DFT results

With PBE, we obtain for Pd₅Co₂Fe₃ (space group C2/m) (+0.8% (100) biaxial strain) a density of states within about 0.2 eV of the Fermi level of 0.911 states/eV per atom, a spin polarisation near the Fermi level of -69.08 %, a largest spin moment on one atom of 3.025 μB, an energy relative to the unstrained cell of 1.605 meV/atom and a mean in-plane stress, positive in tension of 2.392 GPa. With PET-OMAD-S (machine-learned potential), we obtain for magnesium orthosilicate (Mg₂SiO₄) (space group I4/mmm) (2.5 GPa) a volume of 9.1 Å³/atom. Measurements on Mg2SiO4 (Pnma) at ambient pressure find a volume of 10.37 Å³/atom (diffraction). Calculations on rock-salt lithium chloride (space group Fm-3m) (4.5 GPa) with GW (G0W0 from PBE) yield a calculated smallest direct gap of 9.742 eV. Experiment gives LiCl (rock salt, Fm-3m) at ambient pressure a band gap of 9.4 eV (mostly low-temperature values). With PET-OMat-S (machine-learned potential), we obtain for HfNb2CN2 (space group P3m1) an elastic constant C44 of 171.8 GPa, a Poisson's ratio (Hill average) of 0.288, a longitudinal speed of sound in a polycrystal of 6.719 km/s, a transverse speed of sound in a polycrystal of 3.666 km/s and an elastic Debye temperature of 539.9 K. With PBE, we obtain for magnesium tin nitride (MgSnN₂) (space group I-42d) (remark: without LO-TO splitting) a top optical phonon of 613 cm-1. With PBEsol, we obtain for GaBP₂ (space group P-4m2) (remark: without LO-TO splitting) a top optical phonon of 674 cm-1. Calculations on Zr₂SrBaO₆ (space group P4/mmm) with r2SCAN yield a lattice constant a of 5.910 Å, a lattice constant c of 4.177 Å, a density of 5.729 g/cm³, a mean distance to the nearest neighbour of 2.261 Å, a shortest distance from Zr to its first shell of neighbours of 2.088 Å and a longest distance from Zr to its first shell of neighbours of 2.090 Å. With r2SCAN, we obtain for bismuth dioxide (BiO₂) (space group P4₂/mnm) a calculated band gap of 0.00 eV. In the lab, BiO2 (C2/c) shows an optical gap of 2.0 eV (at an unstated temperature). With RPBE, we obtain for zinc-blende lithium bromide a calculated smallest direct gap of 5.087 eV. Measurements on LiBr (NaCl structure, Fm-3m) find a band gap of 7.6 eV. Calculations on SbTaO4 (space group Cmmm) with SevenNet-l3i5 (machine-learned potential) yield a shear modulus (Hill average) of 55.88 GPa and a Young's modulus (Hill average) of 149.0 GPa. Calculations on sodium arsenide (Na₃As) (space group P6₃/mmc) with HSE03 yield a calculated band gap of 0.60 eV. Calculations on VW₂HfN₂ (space group P4mm) (4 GPa) with LDA yield a volume of 11.6 Å³/atom.